Q: What does DFT-HSE06 give for As3SeTe4Y8 (R-3m, No. 166)?
A: The density of states within about 0.4 eV of the Fermi energy is 0.334 states/eV per atom.

Q: What does DFT-r2SCAN give for a neutral indium-site vacancy (VIn) in In2Mg3Zn (P4/mmm, No. 123) (periodic cell with 24 atoms)?
A: The mean outward relaxation of the nearest neighbours around the defect is -0.030 Å and the max. displacement of host atoms is 0.072 Å.

Task: estimate the DFT-r2SCAN result for a substitutional aluminum impurity at the zinc site (AlZn) (12-fold site) in Cu2Sc2Zn3 (C2/m, No. 12) (1 of 12 replaced).
Answer: a-axis lattice constant 9.096 Å, unit-cell parameter b 4.124 Å, c-axis length 6.349 Å, average distance from the impurity site to the 12 nearest atoms 2.817 Å and volume change per atom 0.447 %

Task: estimate the HISS result for Hg substituting for Ag in AgNCO (P21/m) (1 in 8).
Answer: calculated maximum gap around the Fermi energy 2.343 eV, calculated HOMO-LUMO gap 1.466 eV, M_tot per cell 1 μ_B and largest local spin magnetic moment μ_spin 0.328 μ_B

Task: estimate the DFT-PBEsol result for the (11-20) surface of hcp Sn (P63/mmc) (6.7 Å film).
Answer: surface energy 0.3 J/m2
In the lab, Sn (I41/amd) shows a mean surface energy of 0.673 J/m² (at melting point, in vacuum, zero creep).

Task: estimate the DFT (LDA) result for a (111) slab of Br6Cs2Mn (thickness: approx. 12 Å, indexing: ordered cell, substitution: K for outermost Cs).
Answer: calculated VBM–CBM gap 0.7 eV

Q: What does r²SCAN+SOC give for a sheet of TaSn2Se6?
A: The WF is 5.3 eV.

Q: What does DFT-r2SCAN give for a (110)-oriented Ba3LaMg4 surface (P4/mmm, No. 123) (11.7 Å thick film)?
A: The density of states within about 0.2 eV of the Fermi energy is 1.102 states/eV per atom.

Q: What does DFT-HSE06 give for a substitutional titanium impurity at the yttrium site (TiY) in GaN2Y (P3m1, No. 156) (1 of 9 replaced)?
A: The calculated maximum gap around the Fermi energy is 1.871 eV and the calculated HOMO-LUMO gap is 0.000 eV.

Q: What does PET-OMat-S (machine-learned potential) give for a substitutional selenium impurity at the phosphorus site (SeP) in BaMg2P2 (I4/mmm, No. 139) (1 of 18 replaced)?
A: The substitution energy E_sub is -0.9 eV.

Q: What does DFT-PBEsol give for a neutral chromium-site vacancy (VCr) in Co2CrFe (P4/mmm, No. 123) (periodic cell with 32 atoms) (remark: doubtful)?
A: The density of states within about 0.4 eV of the Fermi energy is 1.135 states/eV per atom, the spin polarisation of the electronic states near the Fermi level is -26.98 %, the M_tot per cell is 13.85 μ_B and the largest local spin magnetic moment μ_spin is 2.049 μ_B.

Q: What does DFT-r2SCAN give for a neutral calcium-site vacancy (VCa) in Ca2Ge3MgPt4 (C222, No. 21) (periodic cell with 30 atoms)?
A: The mean outward relaxation of the nearest neighbours around the defect is -0.015 Å and the max. displacement of host atoms is 0.137 Å.

Q: What does DFT-PBEsol give for a (101)-oriented Ba5GaZn4 surface (P4/mmm, No. 123) (11.7 Å thick film) (remark: doubtful)?
A: The density of states within about 0.2 eV of the Fermi energy is 0.855 states/eV per atom.

Q: What does BEEF-vdW give for a substitutional antimony impurity at the silicon site (SbSi) in CCr2Si2Y2 (C2/m, No. 12) (1 of 8 replaced)?
A: The density of states within about 0.4 eV of the Fermi energy is 0.580 states/eV per atom.

Q: What does DFT (LDA) give for a substitutional lead impurity at the aluminum site (PbAl) in Al2Ti3Zn (P4/mmm, No. 123) (1 of 18 replaced)?
A: The density of states within about 0.4 eV of the Fermi energy is 0.929 states/eV per atom.

Q: What does MS-PBEl give for the (11-20) surface of CaPtGa (P-6m2) (10.7 Å film)?
A: The density of states within about 0.2 eV of the Fermi energy is 0.553 states/eV per atom.

Task: estimate the DFT (LDA) result for a (11-20)-oriented CdHgSeTe surface (R3m, No. 160) (4.5 Å thick film).
Answer: calculated direct band gap 1.572 eV

Task: estimate the DFT-r2SCAN result for a (11-20)-oriented As3Ga5PSb surface (R3m, No. 160) (4.0 Å thick film).
Answer: surface energy 0.5 J/m2

Q: What does DFT-HSE06 give for a substitutional niobium impurity at the lead site (NbPb) in galena (lead monosulfide) (1 of 16 replaced) (remark: doubtful: it includes the strain energy of another functional's geometry)?
A: The substitution energy E_sub is 0.8 eV.

Task: estimate the DFT-r2SCAN result for LaVO4 (P21/c).
Answer: calculated maximum gap around the Fermi energy 3.939 eV and calculated HOMO-LUMO gap 3.939 eV
As measured, it has an optical gap of 3.4 eV (roughly, from a Tauc plot that assumes an indirect gap, at room temperature, by diffuse reflectance, on a polycrystal).

Task: estimate the GAM result for a (100)-oriented B2C2Ca surface (I4/mcm, No. 140) (10.7 Å thick film).
Answer: ionization potential (IP) 5.0 eV

Task: estimate the HSE06+D3(BJ) result for In3Ga21Te10Br2S12 (P3) (close pair).
Answer: calculated HOMO-LUMO gap 0.140 eV

Q: What does DFT-PBEsol give for WRh2 (Pnma)?
A: The density of states within about 0.4 eV of the Fermi energy is 0.566 states/eV per atom.

Task: estimate the DFT-HSE06 result for the (100) surface of Pu2Rh2In (P4/mbm) (11.1 Å film).
Answer: calculated VBM–CBM gap 0.0 eV